Calculations on TiWCSi (No. 160) (-2.4% equibiaxial strain in (0001)) with GGA-PBEsol yield a mean atomic volume of 13 Å³ per atom.
With GGA-PBEsol, we obtain for the barium iridium oxide Ba2IrO6 (No. 225) (+1.5% equibiaxial strain in (110)) a mean atomic volume of 15 Å³ per atom.
With GGA-PBEsol, we obtain for Si3C2Sn (P3m1) (remark: without LO-TO splitting) a top zone-centre optical mode of 777 1/cm.
Calculations on Sn2As2Te5 (No. 156) (P3m1 ordered phase, 36% dissimilar pairs) with rMGGAC yield a density of states N(E) averaged over approximately EF ± 0.4 eV of 0.171 states/eV per atom.
With r²SCAN, we obtain for intermetallic Mo3RuIrPt (No. 38) a density of states N(E) averaged over approximately EF ± 0.4 eV of 0.755 states/eV per atom.
Calculations on intermetallic IrPtNi4Al6 (No. 107) with r²SCAN yield a crystallographic density Dx of 8.638 g cm⁻³, an average nearest-neighbor distance of 2.516 Å, a unit cell dimension a of 4.109 Å, a lattice parameter c of 17.85 Å and an avg. NN distance at the Pt site (8 neighbors) of 2.573 Å.
Calculations on the scandium copper oxide ScCu3O6 (No. 65) (-1.5% strain along the [010] axis, no transverse cell relaxation) with optB88-vdW yield a calculated energy gap of 0.0 eV.
With GGA-PBEsol, we obtain for the yttrium silver silicide YAgSi (No. 194) a density of states N(E) averaged over approximately EF ± 0.2 eV of 0.376 states/eV per atom, a G_VRH of 52.99 GPa, a Young's modulus E in the Hill approximation of 134.2 GPa, a C11 of 198.8 GPa, a C12 of 75.80 GPa and a C13 of 63.23 GPa.
Calculations on the lithium gallium nitride Li3GaN2 (No. 206) (-2% equibiaxial strain in (110)) with GGA-PBEsol yield a static εr of 11.
With rVV10, we obtain for CH7N7O4 (No. 7) (-3% equibiaxial strain in (001)) a mean atomic volume of 9 Å³ per atom. Experimentally, unstrained CH7N7O4 (Pc) has a volume of 9.59 Å³/atom (293 K, diffraction).
Calculations on the gallium aluminum arsenide Ga3Al5As8 (No. 8) (Cm ordered phase, 58% dissimilar pairs) with DFT-LDA yield a calculated energy gap of 1.0 eV.
Calculations on intermetallic Y4PdAu2Zn (No. 166) (lattice parameters set to Y4PdCu2Zn values) with MACE-MPA-0 (machine-learned potential) yield a C44 of 34.65 GPa, a polycrystalline Poisson's ratio ν (Hill average) of 0.328, a polycrystalline longitudinal elastic wave velocity vl of 4.066 km s⁻¹, a vt (polycrystal) of 2.058 km s⁻¹ and a θD^el of 245.6 K.
Calculations on D019 MoCo3 (P63/mmc) (+1% biaxial strain in the (0001) plane) with HSE (remark: doubtful) yield a calculated energy gap of 0.0 eV.
Calculations on zinc-blende GaSb (F-43m) with DFT-LDA (remark: doubtful: it includes the strain energy of another functional's geometry) yield a ΔE relative to the WZ phase of -12.01 meV per atom.
With vdW-DF-cx, we obtain for the chromium manganese fluoride CrMnF6 (No. 148) (lattice parameters set to CrNiF6 values) a magnetic moment of 0.1 μB per atom.
Calculations on In2Ga2GeO8 (No. 12) (-1% equibiaxial strain in (001)) with GGA-PBEsol yield a calculated smallest valence-to-conduction band gap at the same k-point of 1.623 eV.
With DFT-LDA, we obtain for the cadmium molybdenum nitride CdMoN2 (No. 186) a mean atomic volume of 11 Å³ per atom.
With MS-PBEl, we obtain for C14 TaCo2 (No. 194) (+3.6% equibiaxial strain in (10-10)) a density of states N(E) averaged over approximately EF ± 0.4 eV of 1.368 states/eV per atom.
Calculations on ReB3 (R-3m) (+3% biaxial strain in the (0001) plane, other dimensions held) with PET-MAD-S 1.6 (machine-learned potential) yield an E_strain of 32.80 meV per atom and a ⟨σ∥⟩ (tension positive) of 18.49 GPa.
Calculations on the ytterbium bismuth oxide Yb4Bi2O (No. 139) with vdW-DF2 yield a C13 of 24.06 GPa, a C33 of 82.75 GPa, a C44 of 25.26 GPa, a median of the optical transition energies of 3.057 eV, a polycrystalline Poisson's ratio ν (Hill average) of 0.222 and a polycrystalline longitudinal elastic wave velocity vl of 3.001 km s⁻¹.
With r²SCAN, we obtain for Au3Li7 (C2/m) a θD^el of 177.9 K.
Calculations on intermetallic Hf3Pt2CoAl3 (No. 189) with GGA-PBEsol yield a bulk modulus B0 of 171 GPa.
Calculations on intermetallic CrCo5Cu2 (No. 139) with r²SCAN (remark: doubtful) yield a bulk modulus B0 of 176 GPa.
Calculations on Ag4SiGeS6 (Cm) (at 8 GPa) with HSE yield a calculated smallest valence-to-conduction band gap at the same k-point of 1.971 eV.